Calculated properties

Compound & Space group & Case & Theory & Remark & Result & experiment \\
\hline
cubic aluminum gallium phosphide (Al3GaP4) & P-43m & under biaxial strain of -0.8% in the (111) plane & PBEsol & - & reciprocal of the direction-averaged inverse hole effective mass 0.312 m₀ & - \\
tin bismuth indium telluride (SnBiInTe4) & - & free-standing 2D crystal & PBE & - & CBM effective mass 0.27 m₀ & - \\
AlB2-type B2Ti & - & - & PET-OMat-S (machine-learned potential) & without LO-TO splitting & maximum zone-center phonon frequency (no LO-TO splitting) 884 cm^-1 & - \\
open-framework Si (Si24) & - & under biaxial strain of -1.5% in the (100) plane & HSE06@PBE & - & calculated direct gap Eg,dir 0.999 eV & unstrained Si (Cmcm): smallest direct gap 1.51 eV (single crystal, optical absorption) \\
rhombohedral double perovskite Ba2BiO6Ta & - & under biaxial strain of +1.6% in the (0001) plane & PBEsol & - & out-of-plane strain ε⊥ for the (0001) orientation -1.493 % & - \\
tetragonal NNbO & I41md & under biaxial strain of -1.5% in the (001) plane & AM05 & - & cell volume per atom 13 Å3/atom & unstrained NNbO (P21/c): volume 10.65 Å³/atom (diffraction) \\
orthorhombic NbO6Pb2Sb & Pmm2 & - & LDA & - & calculated band gap Eg 0.6 eV & - \\
orthorhombic AlBN2 & Pmmn & under 1.5 GPa pressure & rev-vdW-DF2 & - & lattice parameter along the a axis 2.765 Å; lattice constant b 5.270 Å; unit cell dimension c 5.055 Å; volumetric mass density 2.967 g/cm3; mean distance to the closest neighbouring atom 1.557 Å; shortest N–X distance (X in the first shell) 1.458 Å & - \\
trigonal STeW & P-3m1 & under biaxial strain of -2.25% in the (0001) plane & LDA & - & E_strain 16.25 meV/atom; average in-plane stress (σxx + σyy)/2 (tensile > 0) -5.793 GPa & - \\
β-NaFeO2-type GeN2Zn & - & under biaxial strain of -2% in the (001) plane & PBE & - & first-shell Zn bond distance (max.) 2.054 Å; out-of-plane strain ε⊥ for the (001) orientation 0.937 % & - \\
rhombohedral CdFeSeTe & R3m & - & PBEsol & not the ground state & total magnetic moment per atom 1.0 μB per atom & - \\
rhombohedral CNNbZr & R3m & - & SevenNet-l3i5 (machine-learned potential) & - & E_f -1.1 eV atom⁻¹ & - \\
hexagonal WSi2 & P6422 & - & r²SCAN & - & cell volume per atom 13 Å3/atom & WSi2 (I4/mmm): volume 13.48 Å³/atom (diffraction) \\
monoclinic indium gallium aluminum oxide (InGaAl2O6) & Cm & - & HSE06@PBE & - & calculated band gap Eg 4.2 eV & - \\
tetragonal intermetallic CoPt2NiAl4 & I4mm & - & PET-OMat-S (machine-learned potential) & without LO-TO splitting & maximum zone-center phonon frequency (no LO-TO splitting) 341 cm^-1 & - \\
tetragonal intermetallic Ni3Ru4 & I4/mmm & - & MACE-MPA-0 (machine-learned potential) & - & bulk modulus 244 GPa & - \\